1. SSeTeZn₃ (P3m1, No. 156): PBE cell volume per atom 24.3 Å³/atom
2. chalcostibite CuSbS2 (Pnma): PBE hole conductivity effective mass (directional harmonic mean) 3.685 m_0
3. Ca₂Cl₅Hf₂Si (Immm, No. 71): PBEsol ρ 4.805 g/cm³, mean nearest-neighbour (NN) spacing 2.620 Å, lattice constant a 3.835 Å, lattice parameter b 7.363 Å, c-axis lattice parameter 15.73 Å, average nearest-neighbor distance at the 7-coordinate Ca site 2.852 Å
4. BaCuGaP₂ (I-4m2, No. 119), under uniaxial strain of +1% in the [100] direction: SevenNet-0 (machine-learned potential) cell volume per atom 21.1 Å³/atom
5. monoclinic yttrium orthoniobate: PBE total energy with respect to the P2/c structure -5.30 meV per atom
6. LuCuNI (P3m1): PET-OMat-S+D3(BJ) (machine-learned potential) cell volume per atom 19.4 Å³/atom
7. LaLiO₆Ru₂ (P4/mmm, No. 123): SevenNet-l3i5 (machine-learned potential) isotropic shear modulus μ (Hill approximation) 31.13 GPa, VRH-averaged elastic modulus E 87.96 GPa, stiffness matrix element C11 255.7 GPa, stiffness matrix element C12 100.3 GPa, stiffness matrix element C13 142.5 GPa, stiffness matrix element C33 231.7 GPa
8. germanium: r²SCAN K_0 72 GPa; vs lab value: bulk modulus = 75 GPa (diamond, single crystal, adiabatic)
9. IrRuSi₄ (R-3m, No. 166): PBE cell volume per atom 15.4 Å³/atom
10. Co₃MoRu₃Ti (P-4m2, No. 115): revTPSS mean density of states in a window of roughly ±0.2 eV centred on E_F 1.000 states/eV per atom
11. BaO₆SrTi₂ (Fm-3m, No. 225): HSE06 calculated energy band gap 3.22 eV; vs lab value: Ba0.5Sr0.5TiO3 (alloy, Pm-3m): optical gap = 3.96 eV (film)
12. F₆O₄PbZr₃ (Fm-3m, No. 225), -0.75% (001) biaxial strain: PBEsol cell volume per atom 11.5 Å³/atom
13. cadmium metastannate (C2/m, No. 12): MACE-MPA-0 (machine-learned potential) heat of formation -1.51 eV per atom
14. Sr2BiNbO6 (P4/mmm): SevenNet-l3i5 (machine-learned potential) (remark: without LO-TO splitting) highest Γ-point phonon frequency 677 cm⁻¹
15. AsPRu₄ (P4mm, No. 99): r²SCAN mean density of states in a window of roughly ±0.2 eV centred on E_F 0.991 states/eV per atom
16. Al₂In₄P₃Sb₃ (P3m1, No. 156), in the In₄Al₂As₃Sb₃ lattice: PBEsol calculated energy band gap 0.00 eV
17. HfVO4 (P-4m2): LAK net magnetic moment μ 0.17 Bohr magnetons per atom
18. S₄SnTi, 2D sheet, in-plane strain: +2.4%, biaxial: PBE ionisation energy 6.57 eV
19. molybdenum(IV) selenide, 2D sheet, in-plane strain: +3%, biaxial: MS2 electron affinity (EA) 4.39 eV
20. Mo₂Se₈TaW (P3m1, No. 156): rev-vdW-DF2 heat of formation -0.67 eV per atom
21. SeTe₂Zn₃ (C2/m, No. 12): PET-MAD-S 1.6 (machine-learned potential) heat of formation -0.34 eV per atom
22. wurtzite zinc telluride (P6₃mc, No. 186): PBEsol cell volume per atom 28.0 Å³/atom; vs lab value: volume = 27.59 Å³/atom (diffraction)
23. GaN₃Sc₂ (P-3m1, No. 164), -1.5% (0001) biaxial strain: HSE06 calculated minimum direct energy gap 3.092 eV
24. Al₂LaO₆Y (I-42m, No. 121), +2% (100) biaxial strain: PBE0@PBE calculated minimum direct energy gap 5.981 eV